compound	space group	case	method	volume [Å³ per atom]	measured
EuTiO3	I4/mcm	-	r²SCAN	11.8	EuTiO3 (Pm-3m): volume 11.91 Å³/atom (diffraction)
PtPdNi4	R-3m	-	EAM (force field)	13.3	-
Mg2PI	R3m	-	SevenNet-l3i5+D3(BJ) (machine-learned potential)	28.2	-
TiHfCN	P4/mmm	biaxially strained by -1% in the (001) plane	MS2	10.7	-